First-principles data

## LaFeCoB2 [I-4m2]
DFT-r2SCAN results
volume: 13.4 Å³/atom

## Ca$_{2}$Ni$_{3}$Rh [R-3m]
DFT-r2SCAN results
plasma frequency: 3.29 eV
rms Fermi velocity: 3.55 ×10⁵ m/s
resistivity times mean free path: 17.3 ×10⁻¹⁶ Ω m²
lowest plasma frequency: 3.08 eV
highest plasma frequency: 3.68 eV
resistivity times mean free path along best axis: 15.1 ×10⁻¹⁶ Ω m²

## IrPd [Pmmn]
DFT-r2SCAN results
elastic constant (C11): 464 GPa
elastic constant (C12): 232 GPa
elastic constant (C13): 150 GPa
elastic constant (C22): 403 GPa
elastic constant (C23): 195 GPa
elastic constant (C33): 393 GPa

## LuP3O9 [Cc]
DFT-r2SCAN results
hole mass (along [10−1]): 2.9 m_e
hole mass (at 22° from the normal to the ab plane): 14 m_e
hole mass (along b): 23 m_e

## PbSnAt4 [P2/m]
r2SCAN+rVV10 results
hole density of states mass: 0.73 m_e
effective density of valence states at 300 K: 1.6e+19 per cm³
distance to the next valence band: 0.70 eV

## Cu$_{5}$Al [P-62m]
DFT-r2SCAN results
permittivity at 633 nm (ε1): -20
permittivity at 633 nm (ε2): 9.4

## YSc$_{4}$Ga$_{5}$ [P4/mmm]
DFT-r2SCAN results
width of hyperbolic range: 0.00 eV
mean interband ε2 from 800 to 2500 nm: 29

## Y$_{4}$Mg$_{3}$Ir$_{2}$ [P2/m]
DFT-r2SCAN results
nearest neighbours (Y–Ir): 2.72 Å
nearest neighbours (Mg–Ir): 2.91 Å

## Rb$_{3}$Ac$_{3}$PaSe$_{8}$ [R-3m]
r2SCAN+rVV10 results
net magnetic moment: 0.07 μB/atom

## Cu$_{9}$In$_{11}$Se$_{20}$ [I-4]
r2SCAN+rVV10 results
formation energy: -0.50 eV/atom

## Ba$_{6}$AsSe$_{2}$Br$_{3}$ [C2/m]
r2SCAN+rVV10 results
electrons per atom (filled shells, Se 4p): 5.4
band centre from the Fermi level (filled shells, Se 4p): -3.88 eV
electrons per atom (filled shells, Br 4p): 5.8
band centre from the Fermi level (filled shells, Br 4p): -6.22 eV

## Ag$_{5}$GaAl [Cmcm]
DFT-r2SCAN results
permittivity at 633 nm (ε1): -14
permittivity at 633 nm (ε2): 18

## delta-gallium monoselenide [P6$_{3}$mc]
r2SCAN+rVV10 results
bulk modulus: 32 GPa
measured: GaSe (P-6m2): bulk modulus = 35.5 GPa (synchrotron X-ray diffraction in a diamond anvil cell)

## Li5CoN2Br [P4/mmm]
DFT-r2SCAN results
formation energy: -0.70 eV/atom

## Ca$_{2}$ScIr$_{4}$Ge$_{3}$ [P-4m2]
DFT-r2SCAN results
permittivity at 633 nm (ε1): 6.1
permittivity at 633 nm (ε2): 16

## Cs$_{2}$RbMn$_{2}$Br$_{7}$ [I4/mmm]
r2SCAN+U+rVV10 results
quadrupole coupling size (Rb): 1.15 MHz
highest NQR line (Rb): 0.573 MHz
field gradient Vzz (Mn): -1.08 ×10²¹ V/m²
field gradient's asymmetry (Mn): 0.00
quadrupole coupling size (Mn): 8.65 MHz
highest NQR line (Mn): 2.60 MHz

## Cs2CaThS4 [P2/m]
r2SCAN+rVV10 results
nearest neighbours (Th–S): 2.76 Å
nearest neighbours (Ca–S): 2.88 Å
nearest neighbours (Cs–S): 3.45 Å

## CsRbSrI4 [I4mm]
r2SCAN+rVV10 shifted to the HSE06 gap results
refractive index at long wavelengths: 1.74
electronic permittivity: 3.02
refractive index at 589 nm: 1.78
birefringence at long wavelengths: 0.010
birefringence at 589 nm: 0.011
Abbe number: 24

## Sc$_{6}$Ge$_{5}$ [Ibam]
DFT-r2SCAN results
interband ε2 (0.5 eV): 33
interband ε2 (0.75 eV): 29
interband ε2 (1 eV): 32
interband ε2 (1.25 eV): 26
interband ε2 (1.5 eV): 22
interband ε2 (2 eV): 22

## barium monogermanide [I4$_{1}$/amd]
DFT-r2SCAN results
electrons per atom (filled shells, Ba 5p): 6.0
band centre from the Fermi level (filled shells, Ba 5p): -13.97 eV
electrons per atom (filled shells, Ge 4s): 1.7
band centre from the Fermi level (filled shells, Ge 4s): -7.86 eV
electrons per atom (filled shells, Ge 4p): 3.5
band centre from the Fermi level (filled shells, Ge 4p): -1.74 eV

## NbCrB$_{2}$ [Amm2]
DFT-r2SCAN results
reflectance (450 nm): 48 %
reflectance (550 nm): 50 %
reflectance (633 nm): 52 %
reflectance (650 nm): 51 %

## La$_{2}$RhPd$_{3}$P$_{4}$ [P-4m2]
DFT-r2SCAN results
mean interband ε2 from 800 to 2500 nm: 32

## Ba3Rh2Sn2 [Pbcm]
DFT-r2SCAN results
states at the Fermi level: 0.56 per eV per atom

## SrMgAg2 [P63/mmc]
DFT-r2SCAN results
nearest neighbours (Mg–Ag): 2.80 Å
nearest neighbours (Sr–Ag): 3.23 Å